First-principles data

Formula & Space group & Theory & ΔH_f [eV atom⁻¹] & observed \\
\hline
K2 Pd1 Se10 & Pbam, No. 55 & LAK & -0.45 & - \\
Ba2 Bi1 Fe1 S5 & Pnma, No. 62 & r²SCAN0 & -1.55 & - \\
PbVO2(SeO3)F & Pbca & revPBE+D3 & -1.61 & - \\
orthorhombic potassium chlorate(VII) & - & RPBE & -0.50 & formation enthalpy = -432.75 kJ/mol, or -0.74753 eV/atom (298 K) \\
orthorhombic lanthanum orthoferrite & - & r²SCAN0 & -3.03 & formation enthalpy = -1351 kJ/mol (compiled experimental thermochemistry) \\
In1 Nd4 S9 Sb1 & P43212, No. 96 & DFT (r2SCAN) & -1.80 & - \\
LaRu4Sb12 & Im-3 & BEEF-vdW & -0.30 & - \\
KBOC (K3B6O10Cl) & R3m, No. 160 & PBE+D3 & -2.42 & - \\
RTA (rubidium titanyl arsenate) & - & r²SCAN+D4 & -2.38 & - \\
As1 Nb2 Rb3 Se11 & Cc, No. 9 & r²SCAN+D3 & -0.87 & - \\
α-bismuth trioxide & - & r²SCAN0 & -1.18 & formation enthalpy = -574 kJ/mol (monoclinic, 298 K) \\
AlB2-type MgB2 & P6/mmm & PBE+D3 & -0.18 & formation enthalpy = -0.178 eV/atom (calorimetry) \\